Simulation summary

SevenNet-0 (machine-learned potential) gives A15 Ta3Au in Pm-3n (-3% biaxial strain in the (110) plane) a volume of 17.8 Å³ per atom. As measured, unstrained Ta3Au (Pm-3n) has a volume of 17.78 Å³/atom (diffraction).
r2SCAN meta-GGA gives Tl4Pt in Im-3m, No. 229 (at a pressure of 2 GPa) a volume of 27.9 Å³ per atom.
MACE-MPA-0 (machine-learned potential) gives violarite (FeNi2S4) in Fd-3m a volume of 14.7 Å³ per atom. In the lab, it shows a volume of 15.14 Å³/atom (diffraction).
r2SCAN meta-GGA predicts that AlSc2P3 in P-6m2, No. 187 (at a pressure of 5 GPa) has a volume of 17.5 Å³ per atom.
DFT (PBEsol) predicts that BaPaO3 in Pm-3m has a volume of 17.5 Å³ per atom.
PET-OMat-S (machine-learned potential) predicts that WRu3 in Pm-3m has a volume of 14.4 Å³ per atom.
DFT-LDA gives GeSi4C5 in I-4m2 (+0.8% biaxial strain in the (001) plane) a volume of 10.6 Å³ per atom.
DFT-LDA gives Ti in Fm-3m, No. 225 a volume of 16.0 Å³ per atom. In the lab, Ti (P63/mmc) shows a volume of 17.66 Å³/atom (diffraction).
PET-OMat-S (machine-learned potential) gives IrRu in P-6m2, No. 187 a volume of 14.1 Å³ per atom.
PBE+D3(BJ) gives MoTiS4 in Cm, No. 8 a volume of 17.3 Å³ per atom.
DFT (PBEsol) gives PtSn4-type Sn4Ir a volume of 22.8 Å³ per atom. Experiment gives Sn4Ir (I41/acd) a volume of 22.66 Å³/atom (diffraction).
DFT (PBE) predicts that CdHgS2 in P4/mmm, No. 123 has a volume of 21.4 Å³ per atom.
SevenNet-l3i5 (machine-learned potential) predicts that fcc Al has a volume of 16.5 Å³ per atom. Experiment gives Al (Fm-3m) a volume of 16.60 Å³/atom (diffraction).
DFT (PBEsol) gives SnMgGe2N4 in Cm (+2.4% biaxial strain in the (001) plane) a volume of 13.8 Å³ per atom.
DFT (PBE) predicts that alpha-MoSi2 has a volume of 13.6 Å³ per atom. When it is measured, the volume is 13.42 Å³/atom (diffraction).
Stillinger-Weber (force field) predicts that CdS in P3m1 (-1.5% biaxial strain in the (0001) plane) has a volume of 24.3 Å³ per atom. As measured, unstrained CdS (F-43m) has a volume of 24.81 Å³/atom (diffraction).
DFT (PBEsol) predicts that Zn3SeTe2 in Imm2, No. 44 has a volume of 26.0 Å³ per atom.
DFT (PBE) gives AgCo2Ni in P4/mmm, No. 123 a volume of 12.6 Å³ per atom.
PET-OMat-S (machine-learned potential) gives ZnCd3SeTe3 in R3m, No. 160 (at a pressure of 0.5 GPa) a volume of 32.6 Å³ per atom.
DFT (PBE) gives Co2Mn in P-3m1, No. 164 a volume of 10.5 Å³ per atom.
DFT (PBEsol) predicts that GaIn2N2As in Imm2, No. 44 has a volume of 17.4 Å³ per atom.
DFT-LDA predicts that 2H-MoTe2 (ε_biax = +3% in the (0001) plane) has a volume of 25.9 Å³ per atom. In the lab, unstrained MoTe2 (P63/mmc) shows a volume of 24.96 Å³/atom (diffraction).
optB88-vdW gives ZnMg5O6 in P31m, No. 157 (at a pressure of 20 GPa) a volume of 10.2 Å³ per atom.
DFT-LDA predicts that AlInN2 in P3m1, No. 156 (under uniaxial strain of -0.5% in the [0001] direction) has a volume of 12.5 Å³ per atom.
SevenNet-0 (machine-learned potential) gives NiMoHf in Imma, No. 74 (ε_biax = -1% in the (001) plane) a volume of 16.0 Å³ per atom.
PBE+U gives MnSb2O4 in P42/mbc, No. 135 a volume of 17.3 Å³ per atom.
DFT (PBEsol) predicts that YScN2 in P-6m2, No. 187 (at a pressure of 5 GPa) has a volume of 14.6 Å³ per atom.
rev-vdW-DF2 predicts that ZnCdGeO3 in P4mm has a volume of 14.7 Å³ per atom.
DFT (PBEsol) gives InAg in P3m1, No. 156 (under uniaxial strain of +0.8% in the [0001] direction) a volume of 20.3 Å³ per atom.
PET-OMat-S (machine-learned potential) gives Hf3TiN4 in Pmm2 (-2.25% uniaxial strain along [001]) a volume of 11.1 Å³ per atom.
SevenNet-0+D3(BJ) (machine-learned potential) gives 2H-WSe2 in P63/mmc, No. 194 a volume of 20.2 Å³ per atom. Measurements on WSe2 (P63/mmc) find a volume of 20.15 Å³/atom (diffraction).
DFT-LDA gives Ga3AlO6 in Cm (-1% uniaxial strain along [001]) a volume of 10.0 Å³ per atom.